Calculated properties

A sheet of boron nitride (P$\bar{6}$m2) (4 layers) was studied in r2SCAN+rVV10 (remark: doubtful), where its ionization potential equals 6.09 eV. A (100) film of HfO2 (about 7 Å thick) was studied in revPBE, where its ionization potential equals 5.71 eV. Within DFT (PBE), the GeSi$_{3}$ (11$\bar{2}$0) surface (R3m) (11.6 Å film, hydrogen-capped) is found to have an ionization potential of 4.55 eV. Within RPBE, the SnSi$_{3}$ (100) surface (Pmma) (5.9 Å film, hydrogen-capped) is found to have an ionization potential of 4.73 eV. A sheet of PbSiCTe (R3m) (2 layers) was studied in DFT (LDA) (remark: doubtful), where its ionization potential equals 4.26 eV. A sheet of Ga$_{2}$SSe was studied in hybrid DFT (HSE06) (remark: doubtful), where its ionization potential equals 6.62 eV. Within r2SCAN+D3(BJ), the Al$_{3}$P$_{2}$As (100) surface (I$\bar{4}$m2) (5.9 Å film) is found to have an ionization potential of 5.72 eV. Within PBE0@PBE, the rock-salt rubidium bromide (110) surface (7.4 Å film) is found to have an ionization potential of 6.58 eV. A sheet of W$_{2}$S$_{3}$Se (Pmn2$_{1}$) (2 layers) was studied in DFT (LDA) (remark: doubtful), where its ionization potential equals 5.69 eV. Within PBE+U, the rutile titanium dioxide (001) surface (P4$_{2}$/mnm) (5.9 Å film) is found to have an ionization potential of 6.78 eV. Experiment gives the (001) surface of TiO2 (P42/mnm) an ionisation energy of 7.57 eV (single crystal, (001) face, UPS work function plus XPS valence-band edge). Within DFT (PBE), a sheet of Bi$_{4}$TeS$_{5}$ is found to have an ionization potential of 6.30 eV. the Al$_{2}$GaIn$_{2}$As$_{5}$ (010) surface (Cm) (4.1 Å film) was studied in PW91, where its ionization potential equals 5.30 eV. Within HSE06@PBE, the (010) surface of SnS (Pnma) (6.0 Å film) is found to have an ionization potential of 5.21 eV. In experiments on SnS (Pnma), the ionisation energy is 4.71 eV (single crystal, 300 K, XPS). The (11-20) surface of hexagonal-diamond Ge (P63/mmc) (6.1 Å film, hydrogen-capped) was studied in hybrid DFT (HSE06), where its ionization potential equals 5.40 eV. the yttrium niobate (001) surface (P2/c) (10.5 Å film) was studied in PBE0@PBE, where its ionization potential equals 8.79 eV. the β-platinum(II) iodide (010) surface (17.0 Å film) was studied in hybrid DFT (HSE06), where its ionization potential equals 6.08 eV.